Al$_{5}$Bi$_{2}$GaPSb$_{3}$ (Cm) by SevenNet-0 (machine-learned potential) => B$_{0}$ 46 GPa
Co$_{2}$FeSi (P4$_{2}$/mmc) by SevenNet-l3i5 (machine-learned potential) => volume per atom 11 Å3/atom
AgHfZr (I4mm) by GGA-PBEsol => frequency of the lowest Γ-point optical mode (negative values denote imaginary frequencies) 111.9 cm⁻¹
U3O8 (Cmmm), started as Cmmm by r²SCAN => volume per atom 15 Å3/atom [lab value: U3O8 (C222): volume 15.08 Å³/atom (diffraction)]
AsBiGa$_{2}$Sn$_{4}$ (Aem2), +1.2% (001) biaxial strain by GGA-PBEsol => computed bandgap energy 0.0 eV
CrNTi (P4/nmm) by rVV10 => N(E) within ~0.2 eV of E$_{F}$ 0.622 states/eV per atom
C$_{3}$NbTi$_{5}$ (P31m) by r²SCAN => N(E) within ~0.2 eV of E$_{F}$ 0.788 states/eV per atom
InMg$_{5}$ (Amm2) by PET-OMAD-S (machine-learned potential) => B$_{0}$ 38 GPa
Ba4CuAgSi6 (Fmm2) by r²SCAN => volume per atom 26 Å3/atom
Ir$_{3}$Sc$_{4}$ (R$\bar{3}$m) by r2SCAN+D3(BJ)-ATM (remark: doubtful: it includes the strain energy of another functional's geometry) => E$_{form}$ -1.0 eV per atom
YNiAl4Sn2 (R-3m) by GGA-PBEsol => frequency of the lowest Γ-point optical mode (negative values denote imaginary frequencies) 72.11 cm⁻¹
AlAsGaP (Pmm2), +2.25% (100) biaxial strain by GW (G0W0@r2SCAN) => computed minimum direct band gap 2.175 eV
O$_{2}$Se (Pmc2$_{1}$), -2% (010) biaxial strain by r2SCAN+D3(BJ) => computed bandgap energy 4.2 eV
CaSi$_{2}$ (P4$_{3}$32) by GGA-PBEsol => volume per atom 21 Å3/atom [lab value: CaSi2 (P-3m1): volume 22.25 Å³/atom (diffraction)]
Pd$_{2}$W$_{3}$ (I4/mmm), +3% (110) biaxial strain by r²SCAN => out-of-plane strain ε$_{⊥}$ for the (110) orientation -5.039 %
B$_{2}$Pt$_{2}$Sr (Fddd) by GGA-PBEsol => E$_{form}$ -0.5 eV per atom